DFT results

1. zinc-blende ZnSe (F-43m): SevenNet-l3i5 (machine-learned potential) shear modulus (Hill average) 20.83 GPa, Young's modulus (Hill average) 55.82 GPa, elastic constant C11 74.13 GPa, elastic constant C12 50.10 GPa, elastic constant C44 30.11 GPa; vs experiment: shear modulus 29.1 GPa, Young's modulus 70.3 GPa (polycrystal, CVD), C11 81 GPa (cubic ZnS structure), C12 48.8 GPa (cubic, 293 K), C44 41.2 GPa